Simulation summary

Within MACE-MPA-0 (machine-learned potential), TlCrVI6 in P312 is found to have a Voigt–Reuss–Hill shear modulus of 7.01 GPa, a Young's modulus (Voigt–Reuss–Hill average) of 17.97 GPa, a C11 of 31.55 GPa, a C12 of 11.83 GPa, a C13 of 9.50 GPa and a C33 of 12.94 GPa.
La6Ag5Al in Cmmm was studied in PET-MAD-S 1.6 (machine-learned potential), where its Voigt–Reuss–Hill shear modulus equals 11.19 GPa, its Young's modulus (Voigt–Reuss–Hill average) equals 31.34 GPa, its Poisson's ratio from the Hill-averaged bulk and shear moduli equals 0.400, its longitudinal sound speed in the polycrystalline material equals 3.089 km/s, its speed of sound (shear waves, polycrystal) equals 1.259 km/s and its θD from elastic constants equals 140.7 K.
Within SevenNet-0 (machine-learned potential), Zn2GaNO2 in Cmc21 is found to have a Voigt–Reuss–Hill shear modulus of 50.33 GPa, a Young's modulus (Voigt–Reuss–Hill average) of 134.8 GPa, a Poisson's ratio from the Hill-averaged bulk and shear moduli of 0.339, a longitudinal sound speed in the polycrystalline material of 6.088 km/s, a speed of sound (shear waves, polycrystal) of 3.005 km/s and a θD from elastic constants of 435.8 K.
Within MACE-MPA-0 (machine-learned potential), WMo2Al8 in C2/m is found to have a Voigt–Reuss–Hill shear modulus of 89.91 GPa, a Young's modulus (Voigt–Reuss–Hill average) of 225.4 GPa, a Poisson's ratio from the Hill-averaged bulk and shear moduli of 0.254, a longitudinal sound speed in the polycrystalline material of 6.699 km/s, a speed of sound (shear waves, polycrystal) of 3.849 km/s and a θD from elastic constants of 519.4 K.
Within PET-OMat-S (machine-learned potential), Fe2Co3Ga in P-3m1 is found to have a Voigt–Reuss–Hill shear modulus of 83.04 GPa, a Young's modulus (Voigt–Reuss–Hill average) of 216.8 GPa, a C11 of 331.8 GPa, a C12 of 128.2 GPa, a C13 of 98.81 GPa and a C33 of 355.5 GPa.
Li2MgSnSe4 in Pc was studied in SevenNet-0 (machine-learned potential), where its Voigt–Reuss–Hill shear modulus equals 10.37 GPa, its Young's modulus (Voigt–Reuss–Hill average) equals 27.51 GPa, its highest Gamma-point phonon wavenumber of the calculated cell equals 297.1 cm-1, its Poisson's ratio from the Hill-averaged bulk and shear moduli equals 0.327, its longitudinal sound speed in the polycrystalline material equals 3.299 km/s and its speed of sound (shear waves, polycrystal) equals 1.672 km/s.
Ba2IrO3 in Immm was studied in SevenNet-0 (machine-learned potential), where its Voigt–Reuss–Hill shear modulus equals 32.57 GPa, its Young's modulus (Voigt–Reuss–Hill average) equals 84.71 GPa, its Poisson's ratio from the Hill-averaged bulk and shear moduli equals 0.301, its longitudinal sound speed in the polycrystalline material equals 3.821 km/s, its speed of sound (shear waves, polycrystal) equals 2.040 km/s and its θD from elastic constants equals 257.9 K.
Within SevenNet-l3i5 (machine-learned potential), Co3GaAlIn2 in C2/m is found to have a Voigt–Reuss–Hill shear modulus of 45.71 GPa, a Young's modulus (Voigt–Reuss–Hill average) of 123.0 GPa, a highest Gamma-point phonon wavenumber of the calculated cell of 310.2 cm-1, an enthalpy of mixing ΔH_mix from the R-3m end members Co3GaAl3 and Co3GaIn3 of 29.55 meV/atom, a Poisson's ratio from the Hill-averaged bulk and shear moduli of 0.346 and a longitudinal sound speed in the polycrystalline material of 4.979 km/s.
CoNi2Cu3Al6 in Cmmm was studied in HSE06 (remark: doubtful), where its Voigt–Reuss–Hill shear modulus equals 77.15 GPa, its Young's modulus (Voigt–Reuss–Hill average) equals 196.1 GPa and its Poisson's ratio from the Hill-averaged bulk and shear moduli equals 0.271.
Y5SnS4 in I4/m was studied in MACE-MPA-0 (machine-learned potential), where its Voigt–Reuss–Hill shear modulus equals 45.97 GPa, its Young's modulus (Voigt–Reuss–Hill average) equals 115.1 GPa, its C11 equals 176.2 GPa, its C12 equals 40.62 GPa, its C13 equals 19.15 GPa and its C33 equals 185.5 GPa.
Within PET-OMAD-S (machine-learned potential), Pd4Ag2Au in C2 is found to have a Voigt–Reuss–Hill shear modulus of 46.94 GPa, a Young's modulus (Voigt–Reuss–Hill average) of 128.2 GPa, a highest Gamma-point phonon wavenumber of the calculated cell of 206.9 cm-1, an enthalpy of mixing ΔH_mix from the Immm end members Pd4Au3 and Pd4Ag3 of -4.594 meV/atom, a Poisson's ratio from the Hill-averaged bulk and shear moduli of 0.366 and a longitudinal sound speed in the polycrystalline material of 4.150 km/s.
WRuGe2 in Fm-3m was studied in PET-MAD-S 1.6 (machine-learned potential), where its Voigt–Reuss–Hill shear modulus equals 68.47 GPa, its Young's modulus (Voigt–Reuss–Hill average) equals 184.0 GPa, its C11 equals 275.5 GPa, its C12 equals 156.1 GPa, its C44 equals 75.04 GPa and its Poisson's ratio from the Hill-averaged bulk and shear moduli equals 0.344.
Within Stillinger-Weber (force field), HgZnSSe in P2221 is found to have a Voigt–Reuss–Hill shear modulus of 26.11 GPa, a Young's modulus (Voigt–Reuss–Hill average) of 69.67 GPa and a Poisson's ratio from the Hill-averaged bulk and shear moduli of 0.334.
Within SevenNet-0 (machine-learned potential), Si6CSn4Ge in P1 is found to have a Voigt–Reuss–Hill shear modulus of 22.83 GPa, a Young's modulus (Voigt–Reuss–Hill average) of 61.43 GPa, a highest Gamma-point phonon wavenumber of the calculated cell of 553.5 cm-1, an enthalpy of mixing ΔH_mix from the C2 end members Si6CGe5 and Si6CSn5 of 3.940 meV/atom, a Poisson's ratio from the Hill-averaged bulk and shear moduli of 0.345 and a longitudinal sound speed in the polycrystalline material of 4.657 km/s.
NbTi2SiC4 in P3m1 was studied in PET-OMAD-S (machine-learned potential), where its Voigt–Reuss–Hill shear modulus equals 67.16 GPa, its Young's modulus (Voigt–Reuss–Hill average) equals 178.8 GPa, its C11 equals 278.3 GPa, its C12 equals 127.7 GPa, its C13 equals 122.3 GPa and its C33 equals 287.3 GPa.
Co4Pt5Cu in Cm was studied in PET-OMat-S (machine-learned potential), where its Voigt–Reuss–Hill shear modulus equals 65.21 GPa, its Young's modulus (Voigt–Reuss–Hill average) equals 176.6 GPa, its highest Gamma-point phonon wavenumber of the calculated cell equals 262.3 cm-1, its Poisson's ratio from the Hill-averaged bulk and shear moduli equals 0.354, its longitudinal sound speed in the polycrystalline material equals 4.312 km/s and its speed of sound (shear waves, polycrystal) equals 2.049 km/s.
Ba2Ca2P2O in I4/mmm was studied in PBEsol, where its Voigt–Reuss–Hill shear modulus equals 34.57 GPa, its Young's modulus (Voigt–Reuss–Hill average) equals 85.29 GPa, its C11 equals 116.3 GPa, its C12 equals 32.25 GPa, its C13 equals 23.50 GPa and its C33 equals 93.31 GPa.
Within SevenNet-l3i5 (machine-learned potential), Zr2TiGaC in Cmcm is found to have a Voigt–Reuss–Hill shear modulus of 47.44 GPa, a Young's modulus (Voigt–Reuss–Hill average) of 125.3 GPa, a highest Gamma-point phonon wavenumber of the calculated cell of 552.8 cm-1, an enthalpy of mixing ΔH_mix from the Cmcm end members Ti3GaC and Zr3GaC of 10.91 meV/atom, a Poisson's ratio from the Hill-averaged bulk and shear moduli of 0.320 and a longitudinal sound speed in the polycrystalline material of 5.408 km/s.
body-centered cubic Li was studied in PET-OMat-S (machine-learned potential), where its Voigt–Reuss–Hill shear modulus equals 3.77 GPa, its Young's modulus (Voigt–Reuss–Hill average) equals 10.32 GPa, its C11 equals 13.96 GPa, its C12 equals 12.72 GPa, its C44 equals 9.79 GPa and its Poisson's ratio from the Hill-averaged bulk and shear moduli equals 0.369. As measured, it has a shear modulus of 4.24 GPa, a Young's modulus of 11.47 GPa, a C11 of 13.5 GPa (bcc, 298 K), a C12 of 11.44 GPa (bcc, single crystal, 298 K), a C44 of 9.6 GPa (single crystal) and a Poisson's ratio of 0.35 (298 K, Hill average of elastic constants measured by nanoindentation).
TaNb2MoAs4 in P1 was studied in PET-MAD-S 1.6 (machine-learned potential), where its Voigt–Reuss–Hill shear modulus equals 92.08 GPa, its Young's modulus (Voigt–Reuss–Hill average) equals 231.6 GPa, its highest Gamma-point phonon wavenumber of the calculated cell equals 279.4 cm-1, its enthalpy of mixing ΔH_mix from the Pc end members NbMoAs2 and TaNbAs2 equals -1.796 meV/atom, its Poisson's ratio from the Hill-averaged bulk and shear moduli equals 0.258 and its longitudinal sound speed in the polycrystalline material equals 5.532 km/s.
Within MACE-MPA-0+D3(BJ) (machine-learned potential), Hg2Zn3Se4Te in R3m is found to have a Voigt–Reuss–Hill shear modulus of 15.34 GPa, a Young's modulus (Voigt–Reuss–Hill average) of 41.91 GPa, a C11 of 76.78 GPa, a C12 of 39.37 GPa, a C13 of 35.62 GPa and a C33 of 96.03 GPa.
Within r2SCAN, KHBr2 in I4/mcm is found to have a Voigt–Reuss–Hill shear modulus of 7.87 GPa, a Young's modulus (Voigt–Reuss–Hill average) of 19.88 GPa, a C11 of 28.77 GPa, a C12 of 14.19 GPa, a C13 of 7.17 GPa and a C33 of 17.88 GPa.
Ni4Au2Sn7 in C2/m was studied in MACE-MPA-0 (machine-learned potential), where its Voigt–Reuss–Hill shear modulus equals 37.34 GPa, its Young's modulus (Voigt–Reuss–Hill average) equals 98.06 GPa, its Poisson's ratio from the Hill-averaged bulk and shear moduli equals 0.313, its longitudinal sound speed in the polycrystalline material equals 3.838 km/s, its speed of sound (shear waves, polycrystal) equals 2.002 km/s and its θD from elastic constants equals 245.6 K.
Sc8P4Se3S in Fmm2 was studied in PET-OMAD-S (machine-learned potential), where its Voigt–Reuss–Hill shear modulus equals 60.52 GPa, its Young's modulus (Voigt–Reuss–Hill average) equals 147.2 GPa, its highest Gamma-point phonon wavenumber of the calculated cell equals 371.1 cm-1, its enthalpy of mixing ΔH_mix from the Pmmn end members Sc2PSe and Sc2PS equals 3.495 meV/atom, its Poisson's ratio from the Hill-averaged bulk and shear moduli equals 0.217 and its longitudinal sound speed in the polycrystalline material equals 6.304 km/s.